DFT results

Cu$_{3}$Ir$_{2}$Pt [P-6m2, No. 187]; DFT (r2SCAN); volume: 13 Å³ per atom
VFeCoGa [F-43m], +1.6% biaxial strain in the (001) plane; N12; volume: 12 Å³ per atom
LaRuZnB2 [I-4m2]; DFT (r2SCAN); volume: 15 Å³ per atom
CuAlSe2 [R3m]; r²SCAN+D3(BJ); volume: 21 Å³ per atom [measured: CuAlSe2 (I-42d): volume = 21.54 Å³/atom (diffraction)]
C15 Cr$_{2}$Nb [Fd-3m, No. 227]; OFR2; volume: 13 Å³ per atom [measured: volume = 14.13 Å³/atom (diffraction)]
Ag2SnGeBr6 [R3], -1.5% uniaxial strain along [0001]; PET-MAD-S 1.6+D3(BJ) (machine-learned potential); volume: 31 Å³ per atom
Ta$_{2}$Se$_{3}$ [P2$_{1}$/m, No. 11], +2.4% biaxial strain in the (100) plane; DFT (PBEsol); volume: 20 Å³ per atom
NbHfLaO$_{6}$ [P-31c, No. 163], +0.5% biaxial strain in the (0001) plane; r²SCAN+D3(BJ)-ATM; volume: 14 Å³ per atom
Mn2BiSe [C2/m]; SevenNet-l3i5 (machine-learned potential); volume: 21 Å³ per atom
Al$_{2}$Co$_{2}$Ti [I4/mmm, No. 139]; DFT (r2SCAN) (remark: doubtful); volume: 13 Å³ per atom
MnPd2 [C2/m]; hybrid DFT (HSE06) (remark: not the ground state); volume: 15 Å³ per atom
Al$_{3}$N$_{2}$As [P3m1, No. 156]; DFT (r2SCAN); volume: 14 Å³ per atom